Simulation summary

* Cd3 S2 Te1(100) surface (Imm2), 6.4-Å-thick slab: r²SCAN ionization energy 5.88 eV
* Ni2Cu (C2/c), (001) surface, 10.1 Å film: HSE (remark: doubtful: the cells may be in different spin or electronic states, so their differences needn't come from the stated change) net moment 0.58 μB/atom
* KRhTe2 (P-3m1), (10-10) surface, 17.7 Å film: LDA calculated smallest direct gap 0.284 eV
* HfSn2SiO8 (I-4m2), neutral Hf vacancy, 48-atom cell: r²SCAN-L calculated widest gap near the Fermi level 2.130 eV, calculated gap between filled and empty levels 0.000 eV
* Ag2 Pd3 Sn1(010) surface (Cmmm), 6.1-Å-thick slab: HSE work function 4.26 eV
* Lu4 O3 S5 (Cm): HSE bulk modulus 86 GPa
* dimagnesium titanate (P-1): r²SCAN volume 11.6 Å³/atom
* I6 Mg1 Pb2 (C2/m), two-dimensional (2D) nanosheet, layer count 3: HSE06+D3 electron affinity 3.39 eV
* Rh5 Ti1 Zn2 (I4/mmm), neutral titanium-on-zinc antisite defect, periodic cell with 32 atoms: SOGGA density of states within about 0.4 eV of the Fermi level 0.674 states/eV per atom
* Mo3 Nb1 S3 Se5 (Cm): r²SCAN+D3(BJ) lattice constant a 25.96 Å, lattice constant b 3.297 Å, lattice constant c 5.704 Å
* Ge1 Na1 P1(11-20) surface (P6_3mc), 9.0-Å-thick slab: GGA-PBEsol ionization energy 3.73 eV
* As4 Ga5 In1 P2 (Pm): B3LYP (remark: doubtful: it includes the strain energy of another functional's geometry) energy of mixing from In3PAs2 and Ga3PAs2 in the Pm structure 14.47 meV/atom
* I2 Pb3 S2, (110)-oriented film, ~12 Å thick, indexed on the ordered crystal's axes, outermost Pb replaced by Sn: GGA-PBEsol electron affinity 3.82 eV
* Sb2 Se1 Te2 (Pnma), neutral antimony-on-selenium antisite defect, periodic cell with 40 atoms: HSE (remark: doubtful) calculated widest gap near the Fermi level 0.471 eV, calculated gap between filled and empty levels 0.471 eV, net spin moment of the cell 1 μB; vs measured: undoped Sb2 Se1 Te2 (alloy, R-3m): band gap = 0.24 eV (300 K, infrared transmission)
* As1 Ga2 In4 P5 (Cm), neutral phosphorus vacancy (site 5 of 5), 36-atom supercell, elemental reference states: GGA-PBEsol defect formation energy 2.66 eV
* alpha-cristobalite beryllium difluoride(001) surface, 8.3-Å-thick slab: TPSS (remark: doubtful: it includes the strain energy of another functional's geometry) surface energy 0.71 J/m2
* nickel disulphide (P2_1/c), two-dimensional (2D) nanosheet, number of layers: 1: HSE06+BSE binding energy of the lowest direct exciton 0.978 eV, energy of the lowest bright exciton 2.086 eV
* Au2Sb (P63/mmc), (0001) surface, 12.8 Å film: LDA density of states within about 0.2 eV of the Fermi level 0.437 states/eV per atom
* Ca1 O6 Pb1 Ti2 (Amm2), neutral titanium vacancy, 30-atom supercell, elemental reference states: LDA (remark: doubtful: it includes the strain energy of another functional's geometry) defect formation energy 13.44 eV
* Ba1 Ca2 O1 Sb2 Sr1 (I4mm), sulfur atom occupying an oxygen lattice site, on 1 of 5 sublattice sites: rev-vdW-DF2 calculated widest gap near the Fermi level 0.643 eV, calculated gap between filled and empty levels 0.643 eV
* Pd1 Rh2 (I4/mmm), ruthenium atom occupying a rhodium lattice site, on 1 of 18 sublattice sites: r²SCAN substitution energy 0.02 eV
* W4Se5Te3 (P3m1): r²SCAN+D3(BJ) energy of formation -0.39 eV/atom
* wurtz-stannite Cu2HgSiS4, manganese atom occupying a silicon lattice site, on 1 of 4 sublattice sites: r²SCAN substitution energy 0.35 eV
* H3 Na1 O2 (Pbca), two-dimensional (2D) nanosheet, layer count 2: rVV10 electron affinity 1.61 eV
* beta-KP2SbSe6 (P2_1), neutral phosphorus vacancy (site 2 of 2), 40-atom supercell, elemental reference states: MACE-MPA-0 (machine-learned potential) defect formation energy 1.06 eV
* zinc telluride(10-10) surface (P6_3mc), 11.1-Å-thick slab: HSE06@PBE calculated smallest direct gap 2.125 eV; vs measured: bulk ZnTe (cubic, F-43m): band gap = 2.26 eV (300 K)
* Ca3Mg2Ag (P4/mmm), (110) surface, 5.2 Å film: r²SCAN mean distance to the nearest neighbour 3.122 Å, distance between the film's outermost nuclei 4.382 Å, shortest distance between two atoms 2.984 Å
* Ru5 Si3 (Pbam), germanium atom occupying a silicon lattice site (8-fold site), on 1 of 12 sublattice sites: HSE density of states within about 0.4 eV of the Fermi level 0.439 states/eV per atom
* A15 Mo3Ge (Pm-3n), Li substituting for Mo, 1 in 24: r²SCAN density of states within about 0.4 eV of the Fermi level 0.477 states/eV per atom
* Ca1 Pb1 S3 Sn2 Te1 (C2/m): MACE-MPA-0 (machine-learned potential) shear modulus (Hill average) 22.51 GPa, Young's modulus (Hill average) 58.39 GPa, highest zone-centre vibration of the computed cell 226.5 cm⁻¹, Poisson's ratio (Hill average) 0.297, longitudinal speed of sound in a polycrystal 3.845 km/s, transverse speed of sound in a polycrystal 2.067 km/s
* In1 Mg1 Zr2 (P4/mmm), tin atom occupying an indium lattice site, on 1 of 8 sublattice sites: HSE density of states within about 0.4 eV of the Fermi level 0.667 states/eV per atom
* As1 Ga8 P7 (Fmm2), neutral arsenic-on-gallium antisite defect (site 4 of 4), 32-atom supercell, elemental reference states: GGA-PBEsol defect formation energy 2.44 eV